AuSr₂Sb (#225) by r2SCAN with the gap of HSE06, with independent particles -> k_film(365 nm) 2.29, optical constant n of the film at a wavelength of 365 nm 1.69
NaScSe₂O₆ (#147) by r2SCAN+rVV10 -> magnetization M 0.00 μB/atom
TaTiO₄ (#113) by hybrid DFT (HSE06) -> calculated lowest direct bandgap 2.09 eV, calculated density 7.16 g/cm^3, decomposition energy (negative if stable) -52 meV atom⁻¹
LiNiO2 (I41/amd) by r2SCAN+U -> E_form -1.48 eV per atom [lab value: LiNiO2 (R-3m): formation enthalpy -1.537 eV/atom (powder, 298 K, high-temperature oxide melt drop solution calorimetry)]
LaNa₆Sb₃ (#166) by hybrid DFT (HSE06) -> atomic volume 27.2 Å3/atom
Ca₁₀Sr₅Li₂Si₄S₁₈ (#166) by r2SCAN+rVV10 -> atomic volume 23.2 Å3/atom
Li2ZrMoO6 (R3) by r2SCAN+U -> magnetization M 0.00 μB/atom
Re₆Ba₄O₁₉ (#197) by DFT (r2SCAN) -> atomic volume 14.3 Å3/atom
MnBa₂O₃ (#15), temperature: 300 by Boltzmann equation in PET-OMat, on a structure that the potential relaxed and DFT didn't -> isotropic average of the lattice thermal conductivity κl at 300 K from MLP-based BTE calculations 1.26 W/m-K, κph at 300 K along the most thermally conductive direction, from the BTE using a machine learning potential (MLP) 1.44 W/m-K, smallest eigenvalue of κ_lat (ML potential, phonon BTE, T = 300 K) 1.13 W/m-K, anisotropy factor κ_lat(max)/κ_lat(min) at T = 300 K from the BTE with MLIP force constants 1.27, direction-averaged LTC in the isotopically pure limit at 300 K (MLP-based phonon BTE) 1.26 W/m-K, avg. phonon linewidth/frequency (300 K, BTE, ML potential) 6.10 %
MnGe2O6 (Pnnm) by DFT (r2SCAN) -> max. atomic moment 2.47 μ_B, net magnetization 0.00 T, energy of the lowest non-ferromagnetic order relative to the ferromagnetic state -5 meV per magnetic atom
Al₅ZnAs₆(11-20) surface (#157) by DFT (r2SCAN) -> surface energy γ 0.73 J m⁻²
Ra3GaN3 (Cmcm) by DFT (r2SCAN) -> magnetization M 0.00 μB/atom
Fe₂₃O₂₅ (#2) by r2SCAN+U -> calculated density 5.63 g/cm^3, decomposition energy (negative if stable) 46 meV atom⁻¹ [lab value: Fe0.92O (alloy, wustite, NaCl type, Fm-3m): density 5.624 g/cm³]
V₃InO₉ (#11) by r2SCAN+U -> G 46 GPa, Young's modulus of elasticity 120 GPa
PdRb₆Ge₄Cl₂₄(101) surface (#12) by r2SCAN+rVV10 -> surface energy γ 0.15 J m⁻²
ZrSc₆Te₉ (#162) by DFT (r2SCAN) -> calculated density 5.58 g/cm^3, decomposition energy (negative if stable) 75 meV atom⁻¹, E_coh per atom 4.47 eV per atom, DOS(EF) 0.57 per eV per atom